Calculated properties

chalcopyrite AgAlSe2 (space group I-42d) by PBEsol => volume 24.1 Å³ per atom [lab value: volume = 23.83 Å³/atom (diffraction)]
Y₄SiSe₃ (space group No. 139) by r2SCAN => volume 24.3 Å³ per atom
Ru2NiGeSi2 (space group P4/mmm) by PBEsol => volume 12.4 Å³ per atom
half-Heusler ZrNiGe (space group No. 216) by PBEsol => volume 16.4 Å³ per atom